Simulation summary

## CuInSiTe$_{4}$ [I-4]
MACE-MPA-0 (machine-learned potential) results
shear modulus (VRH average): 14.17 GPa
aggregate Young's modulus Y (VRH): 36.28 GPa
C11: 38.39 GPa
C12: 16.56 GPa
C13: 24.42 GPa
C33: 43.82 GPa

## C$_{6}$Cl$_{4}$O$_{2}$ [P2$_{1}$/c], at p = 1.5 GPa
vdW-DF-C09 results
cell volume per atom: 14 Å3/atom
measured: C6Cl4O2 (P21/c) at ambient pressure: volume 17.01 Å³/atom (100 K, diffraction)

## NaLa$_{2}$TlSe$_{3}$S [P1]
hybrid DFT (HSE06) results
configurational energy (Pm ordering taken as zero): 3.799 meV/atom

## Pt$_{2}$NiPdO$_{8}$ [P-1]
r2SCAN+rVV10 results
harmonic mean of the directional hole effective masses: 1.831 mₑ

## SnGe$_{4}$Si$_{7}$ [Cm], -3% biaxial strain in (010), no Poisson relaxation
GFN1-xTB (tight binding) results
computed band-gap energy: 0.0 eV

## BaZrAs$_{2}$ [P6$_{3}$/mmc], +1% biaxial strain in (10-10), no Poisson relaxation
DFT (r2SCAN) results
mean NN distance: 2.913 Å
shortest As–neighbor distance in the first coordination shell: 2.795 Å
longest As bond length in the first coordination shell: 2.804 Å

## CoPt$_{4}$Ni$_{3}$ [I4/mmm], at p = 4.5 GPa
TPSS results
computed band-gap energy: 0.0 eV

## MgAgAlSe$_{3}$ [Cm]
DFT (LDA) results
electron effective mass: 0.14 mₑ